Formula, Space group, System, Theory, Result, experimental value
Ge2 Ni1 Pt1, "Pmc21, orthorhombic", -, PBEsol, mean density of states in a window of roughly ±0.2 eV centred on EF 0.303 states/eV per atom, -
Mg1 S1 Se1 Zn1, "P3m1, trigonal", "(11-20) facet, t_film = 4.1 Å", HSEsol, electron affinity (EA) 3.00 eV, -
Mo1 N2 V1, "P-3m1, trigonal", "neutral vanadium-on-Mo antisite, 36-atom host supercell", LDA, mean density of states in a window of roughly ±0.4 eV centred on EF 0.457 states/eV per atom, -
Al1 Ga1 Mg1 O4, "Imma, orthorhombic", "Zn-for-Mg substitution, 1-in-4 replacement", SevenNet-l3i5 (machine-learned potential), substitution energy 2.43 eV, -
NaCl-type SnSe, -, "(0 0 1) facet, t_film = 6.0 Å", HSE06, computed smallest direct gap 1.469 eV, "bulk SnSe (orthorhombic (GeS-type, Pnma)): smallest direct gap 1.07 eV (single crystal, 20 K, photoreflectance)"
Cs2 F6 Fe1 Na1, "Fm-3m, cubic", "(1 1 0) facet, t_film = 12.3 Å", PBEsol, highest spin moment of any atom 4.119 Bohr magnetons, -
Cu1 Ir1 Ni2, "Pmmm, orthorhombic", -, LDA, mean density of states in a window of roughly ±0.2 eV centred on EF 1.518 states/eV per atom; mean carrier speed at the Fermi energy 1.915 10⁵ m/s; highest spin moment of any atom 0.000 Bohr magnetons, -
ordered In0.5Ga0.5Se, "R3m, rhombohedral", -, PET-MAD-S 1.6+D3(BJ) (machine-learned potential), elastic stiffness c44 10.37 GPa, -
Co1 Pt1 Si4, "R-3m, rhombohedral", "(11-20) facet, t_film = 7.7 Å", PBEsol, mean density of states in a window of roughly ±0.2 eV centred on EF 0.417 states/eV per atom, -
Co4 Hf5 Ni1, "P4/mmm, tetragonal", "Sc-for-Hf substitution (site 3 of 3), Sc doping level: 10%", LDA, mean density of states in a window of roughly ±0.4 eV centred on EF 0.958 states/eV per atom, -
Sn2SiGe3N8, Pm, -, PBEsol, K0 160 GPa, -
Ge1 S1 Sb2 Te3, "R3m, rhombohedral", "free-standing 2D crystal, 2-layer", rev-vdW-DF2, cleaving energy 0.49 J/m2, -